Simulation summary

Formula & Symmetry & Case & Functional & Remark & Result & expt. \\
\hline
GeSiO$_4$ & Cmmm, No. 65 & - & PBEsol & - & shear modulus (VRH average) 167.6 GPa; modulus of elasticity (Hill average) 414.7 GPa; polycrystalline Poisson's ratio ν (Hill average) 0.237; polycrystalline longitudinal elastic wave velocity v$_l$ 9.592 km/s; aggregate shear-wave velocity V$_S$ 5.631 km/s; Θ$_D$ (elastic) 906.2 K & - \\
In3GaP2As2 & Pm & - & PBEsol & - & aggregate shear-wave velocity V$_S$ 2.457 km/s; Θ$_D$ (elastic) 278.0 K & - \\
NiPdMn$_2$ & I4/mmm, No. 139 & - & PBEsol & not the ground state & crystallographic density D$_x$ 8.642 g/cm³; mean nearest-neighbour (NN) spacing 2.590 Å; length of lattice vector a 4.028 Å; c 6.514 Å; average distance d$_{avg}$ from Ni to the 8 nearest atoms 2.590 Å; average distance d$_{avg}$ from Pd to the 8 nearest atoms 2.590 Å & - \\
W$_2$PtCuAl$_8$ & P4/mmm, No. 123 & neutral Pt antisite on the Al site, calculated in a cell of 24 atoms & PW91 & - & mean density of states in a window of roughly ±0.4 eV centred on E$_F$ 0.332 states/eV per atom & - \\
shandite-type Co$_3$Sn$_2$S$_2$ & - & - & r2SCAN & doubtful: the moment doesn't fit the electron count, so bands are partly filled on this k-mesh & maximum site-projected spin moment 1.061 Bohr magnetons & ordered moment = 0.32 μB (rhombohedral shandite-type, kagome Co layers, single crystal, for Co, 2 K, bulk magnetization) \\
Ta$_5$NbN$_3$ & Cm, No. 8 & O dopant on a N site (site 2 of 2), 1-in-9 replacement & r2SCAN & - & mean density of states in a window of roughly ±0.4 eV centred on E$_F$ 0.378 states/eV per atom & - \\
wurtzite ZnTe (11$\bar{2}$0) & P6$_3$mc, No. 186 & 4.3 Å thick film & LDA & - & EA 2.90 eV & ZnTe (cubic, F-43m): electron affinity = 3.53 eV (298 K) \\
In$_3$GaSe$_4$ & - & freestanding sheet & PET-OMat-S+D3(BJ) (machine-learned potential) & doubtful: the cell and its end members may not have kept one structure & enthalpy of mixing from the two-dimensional end members InSe and GaSe of the same structure type 8.429 meV atom⁻¹ & - \\
HfTi3Si2Ge2 & Fmmm & - & LDA (VWN) & - & mean density of states in a window of roughly ±0.4 eV centred on E$_F$ 0.618 states/eV per atom & - \\
MgCdSe$_2$ (11$\bar{2}$0) & R3m, No. 160 & 8.5 Å thick film & r2SCAN & - & computed band-gap energy 2.50 eV & - \\
Y$_3$Pd$_4$ & R$\bar{3}$, No. 148 & Au dopant on a Pd site (site 2 of 3), 1-in-16 replacement & r2SCAN & - & substitutional energy 0.15 eV & - \\
LuSi$_2$ (11$\bar{2}$0) & P6/mmm, No. 191 & 8.2 Å thick film & PBE & - & mean density of states in a window of roughly ±0.2 eV centred on E$_F$ 0.324 states/eV per atom & - \\